First-principles data

r2SCAN+rVV10 predicts that Na2TlIn3I6 [C2/m] has a V/N of 38.6 Å^3/atom. r2SCAN+rVV10 predicts that C6H4Cl2O2 [#14] has a V/N of 11.6 Å^3/atom. Experimentally, C6H4Cl2O2 (P21/c) has a volume of 12.42 Å³/atom (296 K, diffraction). r2SCAN+rVV10 gives LaVSe4 [#2] a V/N of 29.0 Å^3/atom. r2SCAN+rVV10 predicts that Bi2Te2S [#11] has a V/N of 32.4 Å^3/atom. In experiments on Bi2Te2S (R-3m), the volume is 32.29 Å³/atom (diffraction).